We ran r²SCAN linear response, Monte Carlo on orthorhombic La2CoO4 (Cmce) and found that its Néel temperature from linear-response theory is 165 K. When La2CoO4 (Cmce) is measured, the Néel temperature is 275 K (on a single crystal).

When BeGa3SbTe4 (P1) is calculated with r2SCAN meta-GGA, the cell volume per atom is 29.1 A^3/atom.

When CaMoF6 (Fm-3m) is calculated with r2SCAN meta-GGA, the density ρ is 2.79 g/cm3, the formation energy ΔEcp relative to the most competing phases is -33 meV per atom and the cohesive energy per atom is 4.90 eV per atom.

We ran optB86b-vdW on GaI2Br (C2/m) and found that its ΔEf is -0.54 eV per atom.

We ran DFT (PBE) on HoCoIn5 (P4/mmm) and found that its density ρ is 8.41 g/cm3, its formation energy ΔEcp relative to the most competing phases is 0 meV per atom and its Fermi-level density of states is 0.38 per eV per atom.

When AlCrO2(OH)2 (Pc) is calculated with DFT (PBE), the calculated bandgap is 2.43 eV.

When K2LiAlSb2 (Ibam) is calculated with DFT (PBE), the magnetization M is 0.00 μB/atom.

When Ta3MoNi2 (Fmm2) is calculated with r2SCAN meta-GGA, the magnetization M is 0.00 μB/atom.

We ran r2SCAN meta-GGA on CsBaBr3 (Cmcm) and found that its ΔEf is -2.30 eV per atom.

We ran r²SCAN+U+rVV10 on Mn4NCl5 (C2/m) and found that its formation energy ΔEcp relative to the most competing phases is 49 meV per atom.

We ran a study of an altermagnet's splitting in HSE06 (with r²SCAN+U's k-mesh correction) on Fe2GeO4F (C2/c) (remark: from a coarse k-mesh) and found that its mean AM spin splitting at the HSE06 level is 0.214 eV.

When Rb2CuRhBr6 (I4/m) is calculated with HSEsol, the ΔEf is -1.09 eV per atom.